According to DFT (r2SCAN), InGa₅P₃As₃ (space group P3m1, no. 156) has a calculated smallest direct gap of 0.725 eV.
At the WC level, Cs₄AgI₃ (cesium silver iodide) (space group Cmmm, no. 65) shows a calculated smallest direct gap of 2.336 eV.
According to r2SCAN0+SOC, BaSrHgAs₂ (barium strontium mercury arsenide) (space group Cmc2₁, no. 36) (cell parameters taken from BaSrHgP₂) has a calculated smallest direct gap of 1.510 eV.
At the MS1 level, ordered Cd₀.₂₅Zn₀.₇₅S (space group Amm2, no. 38) shows a calculated smallest direct gap of 2.134 eV. When Cd0.25Zn0.75S (alloy, P63mc) is measured, the band gap is 3.2 eV (film, optical absorption).
At the PBE0 level, Hg₄ZnSSe₄ (space group R3m, no. 160) (cell parameters taken from Cd₄ZnSSe₄) shows a calculated smallest direct gap of 0.757 eV.
According to N12, Al₂B₄N₅Sb (space group R3, no. 146) (cell parameters taken from Al₂B₄N₅As) has a calculated smallest direct gap of 2.730 eV.
At the hybrid DFT (HSE06) level, Li₂MgCdBiSb (space group Pmm2, no. 25) shows a calculated smallest direct gap of 0.922 eV.
According to DFT (r2SCAN), rhombohedral Ba₂BiTaO₆ ((10-10) in-plane biaxial strain of +2%, no out-of-plane cell relaxation) (remark: doubtful: the cells may differ in a second way, such as a distortion that only some of them made, so their differences needn't come from the stated change) has a calculated smallest direct gap of 2.968 eV. When Ba2BiTaO6 (R-3) is measured, the band gap is 3.2 eV (film, 40 nm, optical absorption).